First-principles data

PBE+U gives ZnGeCrO4 [Pnma] a ΔE_f of -1.93 eV atom⁻¹.
DFT (PBE) predicts that δ′-dititanium nitride [I41/amd] (-3% biaxial strain in the (001) plane) has a strain perpendicular to the (001) plane of 1.751 %.
r2SCAN meta-GGA predicts that AlNa3P2 [C2/c] has a volume of 22.2 A^3/atom. In experiments on AlNa3P2 (Ibam), the volume is 22.63 Å³/atom (diffraction).
r2SCAN meta-GGA predicts that Pb5Li2 [P4/mbm] has a volume of 26.9 A^3/atom.
DFT-LDA predicts that Pb3Ge2Si [P3m1] has an elastic stiffness coefficient c33 of 96.67 GPa and an elastic stiffness coefficient c44 of 25.46 GPa.
DFT (PBEsol) predicts that Zn3Mn [Pm-3m] (remark: not the ground state) has a softest optical mode frequency at q = 0 (negative if unstable) of 153.9 1/cm.
DFT-LDA gives rocksalt titanium(III) nitride [Fm-3m] (+1% uniaxial strain along [001]) a mean density of states in a window of roughly ±0.2 eV centred on E_F of 0.400 states/eV per atom, an average band velocity magnitude at E_F of 7.306 10⁵ m/s, an energy relative to the unstrained structure of 1.593 meV atom⁻¹ and an applied uniaxial stress (σ > 0 for tension) of 5.736 GPa.
EAM (force field) predicts that CuAgCo2 [P2/m] has a K_0 of 141 GPa.